compound & space group & experiment & functional & average volume per atom [Å^3/atom] \\
\hline
D022 VPt3 & I4/mmm & volume = 14.36 Å³/atom (diffraction) & PET-OMat-S (machine-learned potential) & 14.9 \\
MgHg2Be2Te5 & Imm2 & - & r2SCAN meta-GGA & 29.7 \\